DFT results

## rhombohedral LuSiSe3 (space group R-3, rhombohedral)
r²SCAN+rVV10 results
computed energy gap: 1.80 eV

## BaNiO2 (space group Cmcm)
r²SCAN+U results
density: 6.03 g/cm3
ΔE vs. competing phases: 22 meV per atom

## rhombohedral RbInO2 (space group R-3m, rhombohedral)
G0W0 with spin-orbit coupling results
computed energy gap: 4.19 eV

## trigonal RaBa2Sb2 (space group P-3m1, trigonal)
DFT (r2SCAN) results
density: 5.37 g/cm3
ΔE vs. competing phases: 10 meV per atom
cohesion energy: 3.37 eV per atom

## Na2BeGe3 (space group Pmmn)
r²SCAN+rVV10 results
E_f: -0.09 eV per atom

## LiYZr2O6 (space group Pca21)
DFT (r2SCAN) results
volume: 12.2 Å³/atom

## CaNiGa2 (space group Cmcm)
DFT (r2SCAN) results
net spin moment: 0.00 μB per atom

## rhombohedral BiFeO3 (space group R3m, rhombohedral)
r²SCAN+U results
net spin moment: 0.00 μB per atom
experimental value: BiFeO3 (perovskite): saturation moment per atom 0.01 μB (in a saturating field, 5 K, weak ferromagnetism of canted antiferromagnet, epitaxial film, SQUID magnetometry)

## LiInSe2 (space group Pna21)
DFT (r2SCAN) results
density: 4.39 g/cm3
ΔE vs. competing phases: -82 meV per atom
cohesion energy: 3.31 eV per atom
experimental value: density 4.47 g/cm³ (orthorhombic)

## BaRhO3 (space group Pnma)
DFT (PBE) results
net spin moment: 0.00 μB per atom

## rhombohedral Bi2MgSe4 (space group R-3m, rhombohedral), gap: HSE06, wavelength: 589, thickness: 500
r²SCAN+rVV10 with independent particles and HSE06's gap results
ion-clamped dielectric constant within the independent-particle approximation (IPA): 12.00

## TlAuSe (space group Cmme)
r²SCAN+rVV10 results
computed direct gap Eg^dir: 0.86 eV

## PrMg2PdSn (space group I4/mmm)
DFT (PBEsol) results
E_f: -0.66 eV per atom

## orthorhombic FeSBr (space group Pmn21, orthorhombic)
r²SCAN+rVV10 results
net spin moment: 0.00 μB per atom

## TaNCl2 (space group P21/m)
r²SCAN+rVV10 results
density: 4.52 g/cm3
ΔE vs. competing phases: 62 meV per atom
cohesion energy: 5.40 eV per atom

## AgSbO3 (space group C2/m)
DFT (r2SCAN) results
volume: 14.1 Å³/atom
experimental value: AgSbO3 (Fd-3m): volume 13.44 Å³/atom (298 K, diffraction)

## beta-Li3BN2
DFT (r2SCAN) results
computed direct gap Eg^dir: 4.15 eV

## rhombohedral CoO2H (space group R-3m, rhombohedral)
r²SCAN+U results
density: 5.03 g/cm3
experimental value: density 4.92 g/cm³ (NaHF2 type, X-ray density, X-ray powder diffraction)

## MgP2O6 (space group C2/c)
DD-r²SCANH results
difference between the lowest direct and fundamental band gaps (E_dir − Eg) in DD-r2SCANH: 0.16 eV

## orthorhombic InBr (space group Cmcm, orthorhombic)
DFT (r2SCAN) results
density: 4.97 g/cm3
ΔE vs. competing phases: -25 meV per atom
cohesion energy: 2.63 eV per atom
experimental value: density 4.96 g/cm³ (orthorhombic)

## cubic HeAlF3 (space group Pm-3m, cubic)
G₀W₀@r²SCAN results
computed Eg,dir − Eg (G0W0, no excitonic effects): 0.88 eV

## BiAu3I6 (space group P-1)
r²SCAN+rVV10 results
volume: 37.2 Å³/atom

## 4H-BaSrMn2O6
r²SCAN+U results
E_f: -2.52 eV per atom

## orthorhombic Li3AsF6 (space group Fmm2, orthorhombic)
DFT (r2SCAN) results
E_f: -2.76 eV per atom

## hexagonal TiH2 (space group P63/mmc, hexagonal)
DFT (r2SCAN) results
computed energy gap: 0.00 eV
experimental value: TiH2 (phase not stated): band gap 0 eV (a metal, no gap)

## cubic YMnCo4 (space group F-43m, cubic)
DFT (r2SCAN) results
maximum local magnetic moment: 3.95 μB
magnetization: 1.40 T
magnitude of the spin polarization at the Fermi level: 77 %
energy of the lowest non-ferromagnetic order relative to the ferromagnetic state: 99 meV per magnetic atom

## Ce2PtAs2 (space group P63/mmc)
DFT (r2SCAN) results
E_f: -1.53 eV per atom

## cubic CsRbS (space group F-43m, cubic)
DFT (PBE) results
net spin moment: 0.00 μB per atom

## NaSrP (space group P-62m)
DFT (r2SCAN) results
density: 3.09 g/cm3
ΔE vs. competing phases: -81 meV per atom
cohesion energy: 3.07 eV per atom

## orthorhombic PrGa (space group Cmcm, orthorhombic)
DFT (r2SCAN) results
remark: 4f moments left out; the magnetic order is undecided
maximum local magnetic moment: 0.08 μB
magnetization: 0.05 T
magnitude of the spin polarization at the Fermi level: 45 %
energy of the lowest non-ferromagnetic order relative to the ferromagnetic state: 4 meV per magnetic atom

## tetragonal Na3PSe4 (space group P-421c, tetragonal)
DFT (r2SCAN) results
computed direct gap Eg^dir: 1.53 eV

## cubic Eu3BiN (space group Pm-3m, cubic)
r²SCAN+rVV10 results
net spin moment: 4.20 μB per atom